DFT results

crystal, space group, system, functional, remark, result, experimental value
YScAuGa, No. 215, "(001) biaxial strain, ε = +1.6%", PBEsol, -, density ρ 8.050 g/cm3; average nearest-neighbor distance ⟨dNN⟩ 2.962 Å; d_min(Au–first shell) 2.949 Å; maximum distance from Au to its first-shell neighbors 3.037 Å; lattice strain perpendicular to the (001) planes -2.355 %, -
Ga3Al2N4As, No. 160, -, PBE, -, density ρ 4.829 g/cm3; average nearest-neighbor distance ⟨dNN⟩ 1.993 Å; lattice parameter a 3.134 Å; unit-cell edge length c 47.80 Å; mean bond length between the N site and its 4 nearest neighbours 1.935 Å, -
YScIr4, F-43m, -, PBEsol, -, density ρ 14.71 g/cm3; average nearest-neighbor distance ⟨dNN⟩ 2.769 Å; lattice parameter a 7.415 Å; mean bond length between the Y site and its 16 nearest neighbours 3.109 Å, -
Sr2HfSnO6, No. 124, -, PBEsol, -, density ρ 7.049 g/cm3; average nearest-neighbor distance ⟨dNN⟩ 2.165 Å; lattice parameter a 5.690 Å; unit-cell edge length c 8.271 Å, -
VSi2, No. 139, -, PBEsol, -, density ρ 4.701 g/cm3; average nearest-neighbor distance ⟨dNN⟩ 2.550 Å; lattice parameter a 3.120 Å; unit-cell edge length c 7.773 Å; minimum pair distance r_min around V sites 2.550 Å, "VSi2 (C40, P6222): density 4.71 g/cm³ (calculated from X-ray cell)"
La2CoTiO6, No. 123, -, PBEsol, -, density ρ 7.022 g/cm3; average nearest-neighbor distance ⟨dNN⟩ 2.050 Å; lattice parameter a 3.873 Å; unit-cell edge length c 7.578 Å; mean bond length between the Co site and its 6 nearest neighbours 1.917 Å, -
NbIrAl2, No. 119, -, PBEsol, -, density ρ 9.313 g/cm3; average nearest-neighbor distance ⟨dNN⟩ 2.721 Å; lattice parameter a 3.848 Å; unit-cell edge length c 8.168 Å; mean bond length between the Ir site and its 12 nearest neighbours 2.777 Å, -
NbTiV2O8, Imm2, -, LDA, -, density ρ 5.084 g/cm3; average nearest-neighbor distance ⟨dNN⟩ 1.902 Å; lattice parameter a 6.448 Å; cell parameter along the b axis 6.492 Å; unit-cell edge length c 5.784 Å; mean bond length between the Nb site and its 6 nearest neighbours 1.975 Å, -
TiTaO4, No. 115, -, PBE, -, density ρ 7.700 g/cm3; average nearest-neighbor distance ⟨dNN⟩ 1.977 Å; lattice parameter a 3.489 Å; unit-cell edge length c 5.188 Å; mean bond length between the Ti site and its 4 nearest neighbours 1.992 Å, -
Pb3Ga5, No. 21, -, r²SCAN, -, density ρ 8.416 g/cm3; average nearest-neighbor distance ⟨dNN⟩ 2.862 Å; lattice parameter a 3.449 Å; cell parameter along the b axis 10.29 Å; unit-cell edge length c 10.79 Å; mean bond length between the Ga site and its 6 nearest neighbours 2.849 Å, -
LuAuSSe, I41md, -, r²SCAN, -, density ρ 8.883 g/cm3; average nearest-neighbor distance ⟨dNN⟩ 2.696 Å; lattice parameter a 5.391 Å; unit-cell edge length c 12.43 Å; mean bond length between the Au site and its 5 nearest neighbours 2.837 Å, -
YbNb2O6, No. 123, -, PBEsol, -, density ρ 6.420 g/cm3; average nearest-neighbor distance ⟨dNN⟩ 2.019 Å; lattice parameter a 3.875 Å; unit-cell edge length c 7.834 Å; mean bond length between the Yb site and its 12 nearest neighbours 2.639 Å, -
Y3AlO6, No. 146, -, PBE, -, density ρ 5.021 g/cm3; average nearest-neighbor distance ⟨dNN⟩ 2.052 Å; lattice parameter a 5.566 Å; unit-cell edge length c 14.41 Å; mean bond length between the Y site and its 6 nearest neighbours 2.298 Å, -
Al, No. 230, -, LDA, -, density ρ 1.984 g/cm3; average nearest-neighbor distance ⟨dNN⟩ 2.518 Å; lattice parameter a 7.122 Å; mean bond length between the Al site and its 4 nearest neighbours 2.660 Å, "Al (fcc, Fm-3m): density 2.7 g/cm³"
Ga2SbBr, No. 187, -, rev-vdW-DF2, -, density ρ 4.668 g/cm3; average nearest-neighbor distance ⟨dNN⟩ 2.683 Å; lattice parameter a 3.727 Å; unit-cell edge length c 20.17 Å; mean bond length between the Br site and its 3 nearest neighbours 2.763 Å, -
W2Ti2S7Se, No. 6, -, PBE+D3(BJ), -, density ρ 5.843 g/cm3; average nearest-neighbor distance ⟨dNN⟩ 2.414 Å; lattice parameter a 5.655 Å; cell parameter along the b axis 3.216 Å; unit-cell edge length c 11.98 Å; conventional unit-cell parameter β 90.03 deg, -
1T-PdS2, No. 164, -, rev-vdW-DF2, -, density ρ 5.508 g/cm3; average nearest-neighbor distance ⟨dNN⟩ 2.409 Å; lattice parameter a 3.587 Å; unit-cell edge length c 4.613 Å; mean bond length between the S site and its 3 nearest neighbours 2.409 Å, "PdS2 (orthorhombic, Pbca): density 4.71 g/cm³"
willemite-II Si3N4, No. 220, -, PBEsol, -, density ρ 3.435 g/cm3; average nearest-neighbor distance ⟨dNN⟩ 1.752 Å; lattice parameter a 6.474 Å; mean bond length between the Si site and its 4 nearest neighbours 1.752 Å, "Si3N4 (β, P63/m): density 3.19 g/cm³ (x-ray diffraction)"
Fe6Co5Pt, No. 47, -, PBEsol, -, density ρ 9.997 g/cm3; average nearest-neighbor distance ⟨dNN⟩ 2.427 Å; lattice parameter a 2.802 Å; cell parameter along the b axis 5.681 Å; unit-cell edge length c 8.607 Å; mean bond length between the Pt site and its 8 nearest neighbours 2.574 Å, -
fluorite-type PtSn2, Fm-3m, -, PBEsol, -, density ρ 10.70 g/cm3; average nearest-neighbor distance ⟨dNN⟩ 2.794 Å; lattice parameter a 6.452 Å; mean bond length between the Pt site and its 8 nearest neighbours 2.794 Å, "a = 6.432 Å (polycrystal, Guinier powder XRD)"
GeSn2N4, No. 6, -, PBE, -, density ρ 5.632 g/cm3; average nearest-neighbor distance ⟨dNN⟩ 1.956 Å; lattice parameter a 8.575 Å; cell parameter along the b axis 3.342 Å; unit-cell edge length c 8.618 Å; conventional unit-cell parameter β 119.1 deg, -
SnWO5, No. 38, -, LDA, -, density ρ 6.595 g/cm3; average nearest-neighbor distance ⟨dNN⟩ 1.892 Å; lattice parameter a 3.803 Å; cell parameter along the b axis 3.788 Å; unit-cell edge length c 13.37 Å; mean bond length between the Sn site and its 5 nearest neighbours 1.999 Å, -
Mn2RuNbO6, No. 146, -, PBEsol, not the ground state, density ρ 6.133 g/cm3; average nearest-neighbor distance ⟨dNN⟩ 1.999 Å; lattice parameter a 5.165 Å; unit-cell edge length c 14.06 Å; mean bond length between the Ru site and its 6 nearest neighbours 2.033 Å, -
MnB4, No. 71, ferromagnetic (110) planes stacked antiferromagnetically, PBEsol, -, density ρ 4.541 g/cm3; average nearest-neighbor distance ⟨dNN⟩ 1.773 Å, MnB4 (monoclinic): density 4.45 g/cm³ (theoretical density from lattice)